At the PBEsol level, zinc-blende boron monophosphide in #216 (at 5 GPa) shows a computed smallest direct gap of 3.425 eV. Experiment gives BP (F-43m) a smallest direct gap of 4.25 eV (film, photo- and electroreflectance).

According to rev-vdW-DF2, BN (boron nitride) in #187 (-1.5% biaxial strain parallel to (0001)) has a computed smallest direct gap of 4.578 eV. In experiments on BN (hexagonal (layered), P63/mmc), the smallest direct gap is 6.42 eV (film, 300 K, photocurrent excitation spectroscopy).

At the RPBE level, C in Fd-3m (+1.6% uniaxial strain along [001]) shows a computed smallest direct gap of 5.350 eV. Experimentally, unstrained C (Fd-3m) has a smallest direct gap of 7.3 eV (ultraviolet reflectance with Kramers-Kronig analysis).

According to PBEsol, SiC (carborundum) in #156 has a computed smallest direct gap of 2.139 eV. Experiment gives SiC (cubic, F-43m) a smallest direct gap of 6.0 eV (300 K).

At the PBE0@PBE level, Cd₂BeSe₃ (cadmium beryllium selenide) in #119 shows a computed smallest direct gap of 2.710 eV.

At the GW (G0W0@PBEsol) level, CaMg₂P₂ (calcium magnesium phosphide) in #164 shows a computed smallest direct gap of 3.248 eV.

At the r2SCAN level, Li₃Sb (trilithium antimonide) in #225 (sheared by +1.8% between the [001] and [110] axes) shows a computed smallest direct gap of 3.038 eV. In experiments on Li3Sb (Fm-3m), the smallest direct gap is 3.1 eV (film, optical).

According to PBEsol, Y2InN3 in P-3m1 (on the lattice of Sc2InN3) has a computed smallest direct gap of 1.529 eV.